Simulation summary

MgZr2H6 (space group P-3m1) by r2SCAN => volume 9 Å³ per atom
AlFeSc₂ (space group Fm3̄m) by r2SCAN => largest atomic moment 2.75 μB, magnetisation 0.00 T, size of the spin polarisation at Fermi level 0.0 %, lead of parallel spins over the best other order -69.3 meV per magnetic atom
La4Ni3O10 (space group I4/mmm) by r2SCAN => volume 12 Å³ per atom [experimental value: La4Ni3O10 (Cmce): volume 12.16 Å³/atom (diffraction)]
Cs₄AsI (space group P2₁/m) by r2SCAN => energy of formation -0.9 eV per atom
RhMoNb₂ (space group P4₂/mmc) by r2SCAN => net moment 0.0 μB per atom
Rh2CdIn (space group Fm-3m) by r2SCAN => density 11.03 g/cm³, energy above competing phases -20 meV/atom, cohesive energy 3.96 eV/atom, states at Fermi level 0.37 per eV per atom
SnBrCl (space group R-3) by r2SCAN+rVV10 => volume 38 Å³ per atom
Mn₂KP₂ (space group I4/mmm) by r2SCAN => density 3.35 g/cm³, energy above competing phases -36 meV/atom, cohesive energy 3.49 eV/atom, states at Fermi level 0.33 per eV per atom